Crystal & Symmetry & System & Theory & Remark & Result & experiment \\
\hline
Li₄SnO₄ & Cmcm, No. 63 & - & r2SCAN meta-GGA & - & net moment 0.0 μB per atom & - \\
ScCo₃B₂ & P6/mmm, No. 191 & non-spin-polarized & r2SCAN meta-GGA & - & volume 10 Å³ per atom & ScCo3B2 (P6/mmm): volume = 10.27 Å³/atom (diffraction) \\
SnH4 & I4/mmm & - & rev-vdW-DF2 & - & density 4.48 g/cm³; energy above competing phases 431 meV/atom; states at Fermi level 0.10 per eV per atom & - \\
K2MgSc2S5 & R3m & - & r²SCAN+rVV10 & the crystal is unstable & energy to give off solid S 3.13 eV per S atom & - \\
ErPd₂Si & Pnma, No. 62 & - & r2SCAN meta-GGA & 4f levels left out & computed band gap 0.0 eV & - \\
Li₃MnF₅ & Cmc2₁, No. 36 & - & GGA-PBE & - & largest atomic moment 4.07 μB; magnetisation 0.00 T; lead of parallel spins over the best other order -33 meV per magnetic atom & - \\
Pd2HfGa & Fm-3m & - & GGA-PBE & - & volume 17 Å³ per atom & - \\
SrHBr & P6₃/mmc, No. 194 & - & GGA-PBE & - & volume 23 Å³ per atom & SrHBr (P4/nmm): volume = 21.99 Å³/atom (diffraction) \\
HfO(OH)Cl & C2/m, No. 12 & - & HSE06 hybrid DFT & - & energy of formation -2.5 eV per atom & - \\
K2AgP & Cmcm & - & HSEsol & - & volume 28 Å³ per atom & volume = 28.14 Å³/atom (diffraction) \\
Bi₃SbO₇ & P1̄, No. 2 & - & r2SCAN meta-GGA & - & electronic permittivity by r2SCAN 5.30 & - \\
Sr₃CaMnO₅ & C2/m, No. 12 & - & r²SCAN+U & - & largest atomic moment 4.32 μB; lead of parallel spins over the best other order -4.7 meV per magnetic atom & - \\
CsRb₂TlSe₂ & P2₁/m, No. 11 & - & HSE06 hybrid DFT & - & computed band gap 2.4 eV & - \\
PtZrSe₂S₂ & R3̄m, No. 166 & - & r²SCAN+rVV10 & - & volume 23 Å³ per atom & - \\
NaCaLa₂Sb₃ & Cc, No. 9 & - & r²SCAN+rVV10 & - & computed band gap 0.6 eV & - \\
Tl₂CaO₄ & Fd3̄m, No. 227 & - & r²SCAN+rVV10 & - & shear modulus 27 GPa; Young's modulus 76 GPa & - \\
NaBa₂ZrN₃ & P4/nmm, No. 129 & - & r2SCAN meta-GGA & - & volume 19 Å³ per atom & - \\
RhOCl & Pmmn, No. 59 & - & HSE06 hybrid DFT & - & computed least direct gap 1.83 eV & - \\
Mn₂NiP & P4/nmm, No. 129 & non-spin-polarized & r²SCAN+rVV10 & - & density 8.05 g/cm³; cohesive energy 3.81 eV/atom; states at Fermi level 1.112 per eV per atom & - \\
MgMnO2 & P4/mmm & - & r²SCAN+U & - & computed least direct gap 2.80 eV & - \\
Rb₂GaTiCl₆ & C2/m, No. 12 & - & r²SCAN+U & - & density 2.57 g/cm³; energy above competing phases 77 meV/atom & - \\
Na₂ZrS₃ & C2/m, No. 12 & - & rev-vdW-DF2 & - & energy to give off solid S 2.34 eV per atom; mass that the first step gives off as S 13.7 % & - \\
Y₄Pt₇Ga₆ & Im3̄m, No. 229 & - & r2SCAN meta-GGA & - & density 11.71 g/cm³; cohesive energy 5.44 eV/atom; states at Fermi level 0.29 per eV per atom & - \\
Mn₂SiSe₄ & Pnma, No. 62 & - & r²SCAN+rVV10 & - & energy of formation -0.7 eV per atom & - \\